Formula & Space group & lab value & Functional & Volume per atom [Å³/atom] \\
\hline
orthorhombic BeN$_2$Si & Pna2$_1$, orthorhombic & volume 8.36 Å³/atom (diffraction) & HSE06 & 8.3 \\